Simulation summary

Calculations on wurtzite copper(I) chloride ([1$\bar{1}$00] axis strained uniaxially by -1.6%) with PBE yield an a of 3.781 Å, a lattice parameter c of 6.345 Å, a density ρ of 4.136 g/cm3, a mean distance to the closest neighbouring atom of 2.326 Å, a minimum first-shell distance around Cu of 2.326 Å and a first-shell Cu bond distance (max.) of 2.359 Å. As measured, unstrained CuCl (wurtzite, P63mc) has a = 3.91, c = 6.42 Å (298 K). As measured, unstrained CuCl (γ, zincblende, F-43m) has a density of 4.14 g/cm³.

Calculations on ordered Ta$_{0.25}$Nb$_{0.75}$Bi in Pmm2 ([001] axis strained uniaxially by +2%) with PBE yield an a of 3.814 Å, a b lattice parameter of 3.836 Å, a lattice parameter c of 12.82 Å, a density ρ of 11.47 g/cm3, a mean distance to the closest neighbouring atom of 2.893 Å and a minimum first-shell distance around Bi of 2.891 Å.

With PBE, we obtain for Ge5SnN8 in Pm (+0.5% biaxial strain in the (100) plane) an a of 8.186 Å, a b lattice parameter of 3.186 Å, a lattice parameter c of 8.325 Å, a density ρ of 5.221 g/cm3, a mean distance to the closest neighbouring atom of 1.870 Å and a minimum first-shell distance around Sn of 1.983 Å.

With PBE, we obtain for Zn$_{5}$MgO$_{6}$ in Cm ((001) biaxial strain, ε = -2.25%) an a of 11.72 Å, a b lattice parameter of 3.220 Å, a lattice parameter c of 7.934 Å, a density ρ of 5.111 g/cm3, a mean distance to the closest neighbouring atom of 1.984 Å and a minimum first-shell distance around O of 1.966 Å.

Calculations on TiAlGeN in P$\bar{6}$m2 with rev-vdW-DF2 yield an a of 3.087 Å, a lattice parameter c of 15.93 Å, a density ρ of 4.079 g/cm3, a mean distance to the closest neighbouring atom of 2.358 Å, a minimum first-shell distance around Ti of 1.911 Å and a first-shell Ti bond distance (max.) of 1.911 Å.

Calculations on lanthanum lutetium oxide in P3m1 ([11$\bar{2}$0] axis strained uniaxially by +1.5%) with PBEsol yield an a of 3.707 Å, a lattice parameter c of 5.855 Å, a density ρ of 8.506 g/cm3, a mean distance to the closest neighbouring atom of 2.250 Å, a minimum first-shell distance around La of 2.319 Å and a first-shell La bond distance (max.) of 2.621 Å.

With PBE+U, we obtain for InCu$_{5}$Eu in R$\bar{3}$m an a of 5.153 Å and a lattice parameter c of 30.56 Å. When it is measured, a = 5.093, c = 30.557 Å (293 K, diffraction).

With r2SCAN, we obtain for Ti$_{3}$SrBa$_{2}$O$_{9}$ in Cmmm (at a pressure of 5 GPa) an a of 5.570 Å, a b lattice parameter of 16.69 Å, a lattice parameter c of 3.935 Å, a density ρ of 5.900 g/cm3 and a mean distance to the closest neighbouring atom of 2.124 Å.

Calculations on TaNb2CN2 in C2/m with PBE yield an a of 16.42 Å, a b lattice parameter of 3.134 Å, a lattice parameter c of 5.420 Å, a density ρ of 10.26 g/cm3, a mean distance to the closest neighbouring atom of 2.207 Å and a lattice parameter β (conventional cell) of 109.3 °.

With PBE, we obtain for ordered SrHf$_{0.5}$Zr$_{0.5}$O$_{3}$ in Amm2 (at a pressure of 4 GPa) an a of 8.244 Å, a b lattice parameter of 5.828 Å, a lattice parameter c of 5.844 Å, a density ρ of 6.399 g/cm3, a mean distance to the closest neighbouring atom of 2.183 Å and a minimum first-shell distance around Zr of 2.038 Å.

With PBEsol, we obtain for ordered Hf$_{0.5}$Ti$_{0.5}$O$_{2}$ in C2/m ([010] axis strained uniaxially by -3%) an a of 11.05 Å, a b lattice parameter of 3.800 Å, a lattice parameter c of 7.710 Å, a density ρ of 6.394 g/cm3, a mean distance to the closest neighbouring atom of 1.944 Å and a minimum first-shell distance around Ti of 1.899 Å. In experiments on unstrained Hf0.5Ti0.5O2 (Pbcn), the density is 7.21 g/cm³.

With PBE+U, we obtain for double perovskite ReMnCa$_{2}$O$_{6}$ in P2$_{1}$/c an a of 5.471 Å, a b lattice parameter of 5.710 Å, a lattice parameter c of 9.555 Å and a lattice parameter β (conventional cell) of 124.7 °. Experiment gives ReMnCa2O6 (P21/c) a = 5.425, b = 5.645, c = 7.716 Å (monoclinic double perovskite, 10 K, thermal neutron powder diffraction, on the paper's own axes).

Calculations on MgCaH$_{4}$ in P2$_{1}$/m ((010) biaxial strain, ε = -2.25%) with PBE yield an a of 5.732 Å, a b lattice parameter of 3.702 Å, a lattice parameter c of 5.973 Å, a density ρ of 1.822 g/cm3, a mean distance to the closest neighbouring atom of 1.994 Å and a minimum first-shell distance around Mg of 1.897 Å.

Calculations on Sn$_{4}$RuGd in I4/mcm with PBE+U yield an a of 6.737 Å and a lattice parameter c of 13.03 Å.

With PBEsol, we obtain for Sc3AlN4 in Cmmm (+0.8% biaxial strain in the (001) plane) an a of 6.224 Å, a b lattice parameter of 8.874 Å, a lattice parameter c of 3.088 Å, a density ρ of 4.243 g/cm3, a mean distance to the closest neighbouring atom of 2.175 Å and a minimum first-shell distance around Sc of 2.192 Å.

With PBEsol, we obtain for ordered Sn$_{0.25}$Ge$_{0.75}$S$_{0.25}$Se$_{0.75}$ in Pmm2 (at a pressure of 2 GPa) an a of 3.903 Å, a b lattice parameter of 5.584 Å, a lattice parameter c of 7.937 Å, a density ρ of 5.813 g/cm3, a mean distance to the closest neighbouring atom of 2.674 Å and a minimum first-shell distance around Se of 2.638 Å.